Simulation summary

When L12 Fe3Ga (moments aligned in the same direction) is calculated with DFT (PBEsol), the magnetic moment is 1.71 μB per atom. When KLaRu2O6 (P4/mmm) is calculated with DFT (PBEsol), the magnetic moment is 0.06 μB per atom. When CoPt2 (Immm) (uudd state) is calculated with vdW-DF2, the magnetic moment is 0.00 μB per atom. When La3FeGaS7 (P6_3) (ferromagnetic (0001) planes stacked antiferromagnetically) is calculated with DFT (r2SCAN), the magnetic moment is 0.00 μB per atom. We ran DFT (PBEsol) on Ti2FeAuCo2Al2 (P-4m2) ((001) plane strained biaxially by -1.5%) and found that its magnetic moment is 0.00 μB per atom. When CoPt3 (Pm-3m) is calculated with vdW-DF-cx, the magnetic moment is 0.68 μB per atom. Experiment gives it a saturation moment per atom of 0.61 μB. When D022 VPt3 (I4/mmm) (spins ferromagnetic) is calculated with DFT (LDA), the magnetic moment is 0.04 μB per atom. Experiment gives VPt3 (I4/mmm) a saturation moment per atom of 0.025 μB (4.2 K, high-field magnetization to 150 kOe). We ran DFT (r2SCAN) on MgLa2CoO6 (R-3) (+1.6% uniaxial strain along [0001]) and found that its magnetic moment is 0.10 μB per atom. We ran DFT (LDA) on CaMnRuSi2 (I-4m2) (spiral magnetic structure, 120° turn angle) and found that its magnetic moment is 0.00 μB per atom. We ran DFT (r2SCAN) on V2IrNi2Si4 (P3m1) (uniaxially strained by +1% along [0001]) and found that its magnetic moment is 0.21 μB per atom. We ran EV93 on MgCo2 (Fd-3m) (uudd state) and found that its magnetic moment is 0.00 μB per atom. When Mn8CoNi3Al4 (P-43m) (+1.6% axial strain along [110] at fixed cross-section) is calculated with DFT (PBEsol) (remark: doubtful), the magnetic moment is 0.40 μB per atom. We ran DFT (PBEsol) on FeNi2Ga (P4/mmm) and found that its magnetic moment is 0.76 μB per atom. In the lab, FeNi2Ga (orthorhombic martensite) shows a saturation moment per atom of 0.792 μB (5 K). When NbCr4Al3 (P4/mmm) is calculated with DFT (r2SCAN), the magnetic moment is 1.19 μB per atom. We ran TASK on CrIBr2 (C2) (ferromagnetic (100) planes stacked antiferromagnetically) and found that its magnetic moment is 0.00 μB per atom. When GdVO4 (I41/amd) (+0.5% uniaxial strain along [110]) is calculated with hybrid DFT (HSE06), the magnetic moment is 1.17 μB per atom.